DFT results

ScBi in No. 225, in the ScSb lattice; PBEsol; stiffness matrix element C44: 20.66 GPa; ν (Hill average): 0.304; longitudinal wave speed cL in a polycrystal: 3.989 km s⁻¹; polycrystalline shear wave velocity: 2.116 km s⁻¹; Debye temperature from elastic constants: 242.4 K
ZrMo2 Laves phase; LDA; atomic volume: 17.5 Å³/atom; vs experimental value: volume = 18.20 Å³/atom (diffraction)
L10 PtZn, 5 GPa; PBEsol; Debye temperature from elastic constants: 317.1 K
ScMg4 in No. 87; LDA; theoretical energy gap: 0.00 eV